Formula & Symmetry & Method & V(300 K) from r2SCAN with phonon contributions [A^3/atom] & measured \\
\hline
alpha-Fe2O3 & R-3c & r2SCAN, at 300 K with vibrations & 10.08 & volume = 10.06 Å³/atom (diffraction) \\
Ta3Au2C2 & R-3m & r2SCAN, at 300 K with vibrations & 14.41 & - \\
Na2Ti4O9 & C2/m & r2SCAN, at 300 K with vibrations & 11.74 & - \\
LiAl3 & P6_3/mmc & r2SCAN, at 300 K with vibrations & 16.36 & - \\